First-principles data

crystal, space group, case, observed, functional, remark, result
Sr2CaAl, P4mm, -, -, DFT (PBEsol), -, D(E) averaged from about 0.2 eV below to about 0.2 eV above EF 1.020 states/eV per atom; polycrystalline shear modulus in the Voigt-Reuss-Hill approximation 11.70 GPa; Hill Young's modulus EH 29.41 GPa; C11 35.47 GPa; C12 9.29 GPa; C13 16.44 GPa
tin oxide SnO2, #31, -, "SnO2 (rutile, P42/mnm): highest zone-centre phonon = 779.5 cm⁻¹ (powder, 80 K, Raman spectroscopy)", DFT (PBEsol), doubtful; without LO-TO splitting, ω_max(Γ) 703 1/cm
MnCu2SiS4, #31, -, "ordered moment = 4.1 μB (for Mn, give or take 0.1, at 2 K, by neutron diffraction, on a powder)", optB86b-vdW+U, -, maximum spin magnetic moment on a single atom 4.505 μB
Ti-Sn compound Ti2Sn, #194, "+3% biaxial strain in the (0001) plane, other dimensions held", -, PET-OMat-S (machine-learned potential), -, energy relative to the unstrained structure 28.02 meV atom⁻¹; mean in-plane normal stress in the tension-positive convention 7.510 GPa
NaPrSe2, R-3m, -, -, PET-OMat-S (machine-learned potential), -, formation energy per atom -1.68 eV per atom
Sr2Ca2Cd2P2BiSb, #8, -, -, DFT (PBEsol), -, conduction-band effective mass 0.12 m_0
Hf3Ni2Cu, P4/mmm, -, -, optB86b-vdW, -, cell volume per atom 16.0 Å^3/atom
TiRuFeGe, F-43m, +1.5% uniaxial strain along [001], -, DFT (PBEsol), doubtful: the gap is so narrow that the bands may be crossed or inverted, theoretical band gap 0.02 eV
Zn-Co-Ga compound ZnCo2Ga, #225, -, -, DFT (PBEsol), -, formation energy per atom -0.21 eV per atom
ordered Hg0.5Cd0.5Se, #160, -, -, vdW-DF2, -, formation energy per atom -0.31 eV per atom
Ba-Ag-Sn compound BaAg2Sn2, #69, -, -, WC, -, D(E) averaged from about 0.4 eV below to about 0.4 eV above EF 0.398 states/eV per atom
ordered Cs0.75Rb1.25Te, #6, -, -, DFT (LDA), -, formation energy per atom -1.14 eV per atom
Al3PSb2, I-4m2, at 6 GPa, -, DFT (PBEsol), -, theoretical lowest direct bandgap 0.720 eV
ordered Cd0.5Hg0.5Se0.5Te0.5, #6, -, -, WC, without LO-TO splitting, ω_max(Γ) 183 1/cm
barium aluminum gallium telluride BaAlGaTe4, #111, -, -, N12, -, cell volume per atom 34.6 Å^3/atom
Sc3Zn2Ga, P-3m1, -, -, DFT (r2SCAN), -, cell volume per atom 18.5 Å^3/atom
ruthenium nickel rhodium phosphide Ru4NiRh3P4, #215, -, -, DFT (PBEsol), -, formation energy per atom -0.57 eV per atom
lithium zinc indium oxide LiZn2InO4, #121, -, -, DFT (r2SCAN), -, conduction-band effective mass 0.26 m_0
copper manganese zirconium telluride Cu2MnZrTe4, #42, -, -, hybrid DFT (HSE06), -, maximum spin magnetic moment on a single atom 4.625 μB
tantalum cobalt boride TaCo2B2, #139, "-2.25% biaxial strain in the (110) plane, other dimensions held", -, DFT (r2SCAN), -, theoretical band gap 0.00 eV
TaMoSiC3, #156, -, -, RPA@PBEsol, doubtful: it includes the strain energy of another functional's geometry, formation energy per atom 0.22 eV per atom
Ta-Pd compound TaPd2, #63, "+1.6% biaxial strain in the (001) plane, other dimensions held", -, r2SCAN-L, -, theoretical band gap 0.00 eV
orthorhombic LaScO3, #62, -0.8% biaxial strain in the (001) plane, unstrained LaScO3 (Pnma): band gap = 6.0 eV (onset of optical conductivity), hybrid DFT (HSE06), -, theoretical band gap 5.84 eV
CaBa3, Fm-3m, -, -, DFT (r2SCAN), -, theoretical band gap 0.00 eV